First-principles data

sphalerite ZnTe, under biaxial strain of +2% in the (111) plane, other dimensions fixed; DFT-PBE (remark: doubtful); static dielectric constant: 13.0 [measured: unstrained ZnTe (zincblende, F-43m): static permittivity 10.3]
Pb4Au (space group Ccce), orthorhombic Aea2 starting geometry; MS2; volume: 27.8 Å³/atom
PbGe7 (space group P3m1), +2% axial strain in the [0001] direction; DFT-PBE; volume: 26.4 Å³/atom
In5GaP6 (space group P3m1), -1.5% uniaxial strain along [0001]; DFT-PBEsol; electron effective mass: 0.08 m_e
Ga3InO6 (space group R32); HSE06@PBE; computed band gap: 3.47 eV [measured: (In0.25Ga0.75)2O3 (alloy): band gap 4.55 eV (PLD film)]
fcc Al; DFT-PBEsol; volume: 16.2 Å³/atom [measured: volume 16.41 Å³/atom (diffraction)]
TaTiSiGe (space group Pmm2); DFT-PBEsol; density of states within about 0.2 eV of the Fermi level: 0.559 states/eV per atom; mean Fermi velocity: 4.948 10⁵ m/s
Cd4SSeTe2 (space group Pm), +1.2% equibiaxial strain in (001); DFT-PBEsol; lattice constant a: 7.295 Å; lattice constant b: 4.454 Å; lattice constant c: 7.519 Å; density: 5.546 g/cm³; mean distance to the nearest neighbour: 2.637 Å; shortest distance from Cd to its first shell of neighbours: 2.536 Å